CdBi2S4 (No. 12) was studied in SCAN, where its mean atomic volume equals 24.9 Å3/atom.

pyrite-type OsS2 (Pa-3) was studied in MACE-MPA-0 (a learned potential that was trained on PBE), at its own relaxed structure and not DFT's, where its mean atomic volume equals 15.1 Å3/atom. Experiment gives it a volume of 14.79 Å³/atom (diffraction).

Within r2SCAN0, B19 PdTi (No. 51) is found to have a mean atomic volume of 15.5 Å3/atom. In experiments on PdTi (Pm-3m), the volume is 16.08 Å³/atom (diffraction).

α-SnO (P4/nmm) was studied in r²SCAN, where its mean atomic volume equals 17.9 Å3/atom. In the lab, it shows a volume of 17.46 Å³/atom (diffraction).

TiCu2Rb2S4 (No. 132) was studied in optB88-vdW, where its mean atomic volume equals 23.0 Å3/atom. Measurements on it find a volume of 22.95 Å³/atom (153 K, diffraction).

Within DFT-LDA, green phase CuDy2BaO5 is found to have a mean atomic volume of 12.9 Å3/atom. As measured, it has a volume of 13.81 Å³/atom (diffraction).

Within HSE, cubic LaH2 is found to have a mean atomic volume of 15.1 Å3/atom. Experiment gives LaH2 (Fm-3m) a volume of 15.17 Å³/atom (diffraction).

HoPt3 (Pm-3m) was studied in optB86b-vdW, where its mean atomic volume equals 17.0 Å3/atom. Experimentally, it has a volume of 16.78 Å³/atom (diffraction).

bowieite (Rh2S3) was studied in GGA-PBEsol, where its mean atomic volume equals 15.3 Å3/atom. Experimentally, Rh2S3 (Pbcn) has a volume of 15.54 Å³/atom (diffraction).

Within BEEF-vdW, YbNaS2 (No. 166) is found to have a mean atomic volume of 22.9 Å3/atom. When YbNaS2 (R-3m) is measured, the volume is 22.07 Å³/atom (diffraction).

Within revTPSS, Ba2B10O17 (No. 2) (remark: it relaxed far from the starting structure) is found to have a mean atomic volume of 11.0 Å3/atom. In experiments on Ba2B10O17 (P-1), the volume is 10.64 Å³/atom (296 K, diffraction).

Within OFR2, C15 V2Ta (No. 227) is found to have a mean atomic volume of 14.7 Å3/atom. When it is measured, the volume is 15.29 Å³/atom (diffraction).

hexagonal close-packed Zn was studied in revPBE, where its mean atomic volume equals 15.7 Å3/atom. In experiments on Zn (P63/mmc), the volume is 15.21 Å³/atom (diffraction).

Tb3Fe5O12 (Ia-3d) was studied in BEEF-vdW, where its mean atomic volume equals 12.3 Å3/atom. Measurements on it find a volume of 12.02 Å³/atom (diffraction).

Within GGA-PBEsol, Ag2KPS4 (No. 121) is found to have a mean atomic volume of 21.9 Å3/atom. As measured, it has a volume of 22.56 Å³/atom (diffraction).

chalcostibite CuSbS2 (No. 62) was studied in r²SCAN, where its mean atomic volume equals 21.0 Å3/atom. When it is measured, the volume is 20.70 Å³/atom (diffraction).